Calculations on LiTaO3 (space group C2/c) (-3% biaxial strain in the (100) plane) with PBE yield an atomic volume of 11.9 Å^3/atom. As measured, unstrained LiTaO3 (R3c) has a volume of 10.57 Å³/atom (293 K, diffraction).

Calculations on SrY2Si2 (space group #99) (ε_[001] = +1%, uniaxial) with PBE yield an atomic volume of 36.9 Å^3/atom.

With PBEsol, we obtain for NbRuO4 (space group #65) (+1% isotropic strain within the (010) plane) an atomic volume of 11.2 Å^3/atom.

Calculations on Pb2ZnS2Te (space group #107) (pressurized to 3 GPa) with PBE yield an atomic volume of 27.2 Å^3/atom.

Calculations on PtNi2 (space group #164) with PBEsol yield an atomic volume of 12.3 Å^3/atom.

With PBEsol, we obtain for Ba3GeO4 (space group Pm-3m) an atomic volume of 19.4 Å^3/atom.

Calculations on LuTaO4 (space group #30) with r2SCAN+rVV10 (remark: doubtful: it relaxed to a cell whose proportions differ from the given one's by over 8%) yield an atomic volume of 11.5 Å^3/atom. Experimentally, LuTaO4 (P2/c) has a volume of 11.92 Å³/atom (diffraction).

With WC, we obtain for Sc2GeSiO7 (space group #8) an atomic volume of 11.9 Å^3/atom.

Calculations on Sc2Fe17C3 (space group #166) (ε_[0001] = -1.2%, uniaxial) with SevenNet-l3i5 (machine-learned potential) yield an atomic volume of 11.4 Å^3/atom.

With PBEsol, we obtain for Al2BP3 (space group #119) an atomic volume of 17.2 Å^3/atom.

Calculations on Zn4GeS6 (space group #9) with PBEsol yield an atomic volume of 19.7 Å^3/atom.

Calculations on perovskite BaSnO3 with SevenNet-0 (machine-learned potential) yield an atomic volume of 14.7 Å^3/atom. Experiment gives it a volume of 13.87 Å³/atom (diffraction).

With PBEsol, we obtain for TiYSc2O6 (space group #123) an atomic volume of 12.4 Å^3/atom.

With PET-MAD-S 1.6 (machine-learned potential), we obtain for rutile TiO2 an atomic volume of 10.4 Å^3/atom. In the lab, it shows a volume of 10.41 Å³/atom (diffraction).

With PET-OMat-S (machine-learned potential), we obtain for Li3PS4 (space group I-42m) (-2% uniaxial strain along [110]) an atomic volume of 19.7 Å^3/atom.

Calculations on AgO (space group #131) with PBE yield an atomic volume of 15.1 Å^3/atom. In the lab, AgO (C2/c) shows a volume of 13.31 Å³/atom (diffraction).

With r2SCAN, we obtain for α-Sr2VO4 (space group I4/mmm) an atomic volume of 13.1 Å^3/atom. Measurements on it find a volume of 13.22 Å³/atom (diffraction).

With PET-MAD-S 1.6 (machine-learned potential), we obtain for TiNbN2 (space group #123) (-1.5% isotropic strain within the (001) plane) an atomic volume of 9.9 Å^3/atom.

With PBE, we obtain for YScGaN3 (space group #156) an atomic volume of 12.0 Å^3/atom.

With PBE, we obtain for InAl3B2N6 (space group #156) an atomic volume of 10.0 Å^3/atom.

With PBE, we obtain for Mo2CoS4 (space group #12) (+2% isotropic strain within the (010) plane) an atomic volume of 15.7 Å^3/atom. Experimentally, unstrained Mo2CoS4 (C2/m) has a volume of 15.82 Å³/atom (diffraction).

With MACE-MPA-0 (machine-learned potential), we obtain for NbMo (space group Pm-3m) an atomic volume of 16.9 Å^3/atom.

With PET-OMAD-S (machine-learned potential), we obtain for HgZnS2 (space group #3) (ε_[001] = -1.2%, uniaxial) an atomic volume of 19.7 Å^3/atom.

Calculations on GaAlAsSb (space group #160) with PBE yield an atomic volume of 26.7 Å^3/atom.

With SCAN, we obtain for NbMoC2 (space group #25) (-0.5% isotropic strain within the (001) plane) an atomic volume of 10.9 Å^3/atom.

With PBE, we obtain for L12 NbRu3 an atomic volume of 14.7 Å^3/atom.

With SevenNet-0 (machine-learned potential), we obtain for PdNi7 (space group #47) (+0.75% isotropic strain within the (001) plane) an atomic volume of 11.5 Å^3/atom.

Calculations on Cr2Ru3Si (space group #194) with PBE yield an atomic volume of 14.0 Å^3/atom.

With EAM (force field), we obtain for Ti3Al5 (space group #47) (+3% isotropic strain within the (001) plane) an atomic volume of 17.1 Å^3/atom.

With PBE, we obtain for Tl2Se (space group #194) (pressurized to 0.5 GPa) an atomic volume of 30.0 Å^3/atom.

With rigid-ion Morse (force field), we obtain for MgZnSn2O6 (space group #6) (ε_[010] = +1%, uniaxial) an atomic volume of 11.7 Å^3/atom.

Calculations on La8N4Te3Se3 (space group #6) with MACE-MPA-0 (machine-learned potential) yield an atomic volume of 27.3 Å^3/atom.